First-principles data

* Zn2SSe (P1), neutral S vacancy (site 3 of 3), 36-atom cell: r²SCAN average outward breathing displacement of the defect's nearest neighbours -0.225 Å, max. displacement of host atoms 0.642 Å
* Ta2WN3 (P-6m2), (11-20) surface, 7.3 Å film: HSE06 computed electronic band gap 0.00 eV
* BaYAgS2Se (Cmcm, No. 63), neutral selenium monovacancy (V_Se), relative to the pure elements, supercell of 36 atoms: MACE-MPA-0+D3(BJ) (machine-learned potential) formation energy 2.75 eV
* delafossite AgAlO2 (R-3m, No. 166): HSE06 computed electronic band gap 2.83 eV; vs experiment: band gap 3.2 eV (3-layer polytype, powder, diffuse reflectance)
* In4Ga3N7 (I-4m2, No. 119), carbon replacing nitrogen (C_N) (site 1 of 4), 14.3% C-doped: HSE06 computed electronic gap between occupied and empty levels 0.000 eV
* Y6AsN2S2 (C2/m), (110) surface, 10.6 Å film: HSE06 WF 2.80 eV
* FrLi2AgS2 (C2/m, No. 12): r²SCAN E_onset (α = 10 μm⁻¹) 3.594 eV, reflectivity at 589 nm 11.29 %, 589 nm refractive index 2.012, optical extinction coefficient at a wavelength of 589 nm 0.000, 193 nm refractive index 1.311, optical extinction coefficient at a wavelength of 193 nm 0.736
* CaZnPb (P63mc, No. 186): PBEsol mean density of states in a window of roughly ±0.2 eV centred on E_F 0.141 states/eV per atom
* Sr2CaIr (Pnma, No. 62): PBEsol atomic volume 32.0 A^3/atom
* Mn2Fe3Pd(010) surface (C2/m, No. 12), 7.0 Å slab: HSE06 computed electronic band gap 0.00 eV
* Ni6Zn2C(111) surface (Fm-3m, No. 225), 12.5 Å slab: HSE06 mean density of states in a window of roughly ±0.2 eV centred on E_F 0.301 states/eV per atom
* gunningite (H2ZnSO5): HSE06 lattice parameter a 6.808 Å, lattice parameter b 7.806 Å, lattice constant c 7.569 Å